Al<sub>5</sub>Sc<sub>3</sub> (Cmmm, No. 65) | HSE06 | Debye characteristic temperature from elastic data 550.6 K
Hf<sub>4</sub>Zr<sub>4</sub>Mo<sub>3</sub>WIr<sub>4</sub> (P-43m, No. 215), biaxially strained by +3% in the (001) plane | r2SCAN | V/N 18.4 Å^3/atom
K<sub>4</sub>Na<sub>2</sub>PBi (P-6m2, No. 187) | PBEsol (remark: without LO-TO splitting) | top zone-centre optical mode 174 cm^-1
Rb<sub>2</sub>Al<sub>2</sub>Se<sub>3</sub>S (P1, No. 1) | HSE06 | computed direct gap E<sub>g</sub>,dir 3.764 eV
AuCuIn2Pb4 (P3m1) | PBEsol (remark: doubtful) | average DOS within approximately ±0.2 eV of the Fermi level 0.411 states/eV per atom
PbTi<sub>2</sub>SnO<sub>6</sub> (Fm-3m, No. 225) | SevenNet-l3i5 (machine-learned potential) | V/N 12.4 Å^3/atom
bismuth oxide iodide, sheet, in-plane ε<sub>xx</sub> = ε<sub>yy</sub> = +2.25% | rSCAN | E<sub>vac</sub> − E<sub>VBM</sub> 6.80 eV
Cd<sub>3</sub>HgTe<sub>4</sub> (Amm2, No. 38) | HSE06 | V/N 35.3 Å^3/atom
Ti2Ir3CuSi4 (P-4m2) | r2SCAN | elastic constant C<sub>33</sub> 333.0 GPa | elastic constant C<sub>44</sub> 45.59 GPa | isotropic Poisson ratio (VRH) 0.387
HfV<sub>3</sub>O<sub>6</sub> (R-3, No. 148), biaxially strained by -1.6% in the (0001) plane | PET-MAD-S 1.6 (machine-learned potential) | energy relative to the unstrained structure 5.261 meV per atom | average in-plane stress (tensile positive) -4.341 GPa
Mg<sub>7</sub>CuO<sub>8</sub> (R-3m, No. 166), P = 5 GPa | PBEsol | average DOS within approximately ±0.4 eV of the Fermi level 0.166 states/eV per atom | near-E<sub>F</sub> spin polarization -93.20 % | maximum spin magnetic moment on a single atom 0.612 μ_B
RaAg<sub>2</sub>SiSe<sub>4</sub> (I222, No. 23) | SCAN (remark: doubtful: it includes the strain energy of another functional's geometry) | E<sub>form</sub> -0.87 eV per atom
Pt<sub>3</sub>Ni (P4/mmm, No. 123) | WC | magnetic moment 0.37 μB per atom
pyrite-type GeN<sub>2</sub>, -3% strain along the [111] axis, no transverse cell relaxation | r2SCAN | conduction-band effective mass 0.53 m₀
CH<sub>3</sub>BrClF (Pnma, No. 62) | DD-RSH-CAM | computed E<sub>g</sub> 6.32 eV
Co<sub>5</sub>WSi<sub>4</sub> (P4/mmm, No. 123) | PBEsol | average DOS within approximately ±0.2 eV of the Fermi level 0.659 states/eV per atom | near-E<sub>F</sub> spin polarization -3.55 % | G<sub>VRH</sub> 78.04 GPa | isotropic Young's modulus in the Voigt–Reuss–Hill (VRH) scheme 211.7 GPa | elastic constant C<sub>11</sub> 369.2 GPa | elastic constant C<sub>12</sub> 134.9 GPa
Li<sub>2</sub>BaGeS<sub>3</sub>Se (Cm, No. 8) | r2SCAN | conduction-band effective mass 0.44 m₀
mercury(I) sulfate (P2/c, No. 13), biaxially strained by +1.2% in the (001) plane | MACE-MPA-0+D3(BJ) (machine-learned potential) | V/N 17.5 Å^3/atom [experimental value: unstrained Hg2SO4 (P2/c): volume = 16.61 Å³/atom (diffraction)]
MoSSe (P3m1) | HSE06+D3(BJ) | computed direct gap E<sub>g</sub>,dir 1.440 eV
Cd4STe3 (R3m) | Stillinger-Weber (force field) | V/N 31.5 Å^3/atom
C6H4FNO (P21) | r2SCAN+D3(BJ) | density ρ 1.604 g/cm3 | mean nearest-neighbour distance 1.167 angstrom | unit-cell parameter a 8.070 angstrom | cell length b 3.766 angstrom | length of lattice vector c 8.555 angstrom | conventional unit cell angle β 95.07 degrees
FeCoPd<sub>4</sub>Ni<sub>10</sub> (C2/m, No. 12), uniaxial strain ε = +0.5% along [010] | BEEF-vdW | computed E<sub>g</sub> 0.00 eV
RbMnP (P4/nmm, No. 129) | LDA (remark: doubtful: this method may have relaxed the cell to another structure than the given one) | V/N 24.9 Å^3/atom
Fe4PtPd3 (P4/mmm), on the lattice of Fe4CoPd3 | PBEsol+DMFT | largest long-lived d-shell local moment in the paramagnetic state 2.730 μ_B | largest instantaneous d-shell magnetic moment 2.886 μ_B
Nb<sub>5</sub>WCo<sub>4</sub> (P4/mmm, No. 123), uniaxial strain ε = +1.5% along [001] | HSE06 | V/N 14.5 Å^3/atom
HfNiC2 (P4/nmm) | PBEsol+DMFT | largest long-lived d-shell local moment in the paramagnetic state 0.016 μ_B | largest instantaneous d-shell magnetic moment 1.042 μ_B | mass enhancement m*/m 1.121
BiAsSe<sub>3</sub> (R3m, No. 160) | HSE06+D3 | computed E<sub>g</sub> 0.87 eV
MoS3 (Imma) | r2SCAN | V/N 19.3 Å^3/atom
Mg<sub>2</sub>NiAl (P6<sub>3</sub>/mmc, No. 194), +1.5% strain along the [1-100] axis, no transverse cell relaxation | PBEsol | computed E<sub>g</sub> 0.00 eV
CoIn<sub>2</sub>PbO<sub>6</sub> (R3, No. 146) | r2SCAN | E<sub>form</sub> -1.45 eV per atom
NbMo2S3Se3 (P3m1) | SCAN+rVV10 | average DOS within approximately ±0.2 eV of the Fermi level 0.300 states/eV per atom
Nb<sub>5</sub>Mn<sub>4</sub>Cu (P4/mmm, No. 123) | MACE-MPA-0 (machine-learned potential) | G<sub>VRH</sub> 56.73 GPa | isotropic Young's modulus in the Voigt–Reuss–Hill (VRH) scheme 154.7 GPa | elastic constant C<sub>11</sub> 305.1 GPa | elastic constant C<sub>12</sub> 151.1 GPa | elastic constant C<sub>13</sub> 153.8 GPa | elastic constant C<sub>33</sub> 205.9 GPa